HgCd₃S₂Se₂ (P3m1), ε_biax = +3% in the (0001) plane by r²SCAN -> wavenumber of the lowest-lying optical phonon at the Brillouin zone centre (negative if imaginary) 23.65 cm⁻¹
Cs₂BiPb₃ (R3̄m) by revPBE -> volume 42.2 Å3/atom
TiTaVSi₆ (P2), +3% uniaxial deformation along [010] by PBE -> electronic density of states near the Fermi level (within about 0.2 eV) 0.324 states/eV per atom
BiVC2 (P63mc) by PBE+D3(BJ) (remark: doubtful: the gap is so narrow that the bands may be crossed or inverted) -> calculated smallest direct gap 0.451 eV
SnWO₅ (Cm), at 2.5 GPa by r²SCAN -> me* 1.71 m_0
VSnS₂Se₂, 2D sheet by PET-OMat-S (machine-learned potential) -> formation energy -0.49 eV/atom
Ca₂ZrTiO₆ (Fm3̄m) by r²SCAN -> density 4.137 g/cm³, mean NN distance 2.122 Å, lattice parameter a 7.969 Å, mean distance d_avg of the 12 nearest atoms from the Ca site 2.818 Å
Ga₂Ir (P4/mmm), lattice parameters set to Ga₂Cu values by WC -> electronic density of states near the Fermi level (within about 0.2 eV) 0.433 states/eV per atom, average Fermi velocity 7.186 10⁵ m/s
ScTaO₄ (Cmc2₁) by r²SCANh -> calculated E_gap 4.77 eV
CoPd (C2/m), ε_biax = -1% in the (100) plane by PET-OMat-S (machine-learned potential) -> total energy per atom referenced to zero strain 2.161 meV/atom, half-trace of the in-plane stress tensor (compression negative) -2.671 GPa
WHfC2 (P-6m2) by PBE -> electronic density of states near the Fermi level (within about 0.2 eV) 0.319 states/eV per atom, average Fermi velocity 7.011 10⁵ m/s
InGaP₂ (P3m1) by PBEsol (remark: without LO-TO splitting) -> maximum zone-center phonon frequency (no LO-TO splitting) 365 cm⁻¹ [measured: InGaP2 (alloy, F-43m): highest zone-centre phonon 372 cm⁻¹ (infrared transmission)]
AlN (Fm3̄m) by LDA -> εs 17.8 [measured: AlN (wurtzite, P63mc): static permittivity 8.5 (300 K)]
PbGeBiAs (R3m) by LDA -> formation energy 0.07 eV/atom
Y₃VCo₈ (R3m) by PBE -> lattice parameter a 5.065 Å, lattice parameter c 23.71 Å
HfZrSe₄ (Pmmn) by SevenNet-l3i5+D3(BJ) (machine-learned potential) -> volume 23.5 Å3/atom
GaBP₂ (P6̄m2) by r²SCAN (remark: doubtful: the gap is so narrow that the bands may be inverted) -> hole effective mass (harmonic mean over directions) 0.660 m_0
Ba3SrNb2O9 (P-3m1), +3% biaxial strain in the (0001) plane by PBE (remark: doubtful) -> total energy per atom referenced to zero strain 15.08 meV/atom
GaAlO₃ (R3) by HSE06@PBE -> calculated E_gap 5.31 eV [measured: GaAlO3 (alloy, R-3c): band gap 6.45 eV (film, XPS energy-loss onset)]
HgZnSeTe (R3m) by PBE+D3(BJ) -> volume 28.6 Å3/atom
GeBiSbS₄, 2D sheet, ε_biax = +2% in plane by r²SCAN+rVV10 (remark: doubtful) -> EA 5.24 eV
spinel Co₂SiO₄, +2% uniaxial deformation along [001] by PBE -> magnetic moment per atom 0.86 μ_B/atom
WMo3O12 (Pm), -1.2% biaxial strain in the (001) plane by rVV10 -> volume 12.8 Å3/atom
Rb2AgInBr6 (Fm-3m), +2.4% biaxial strain in the (001) plane by PBEsol -> calculated smallest direct gap 0.308 eV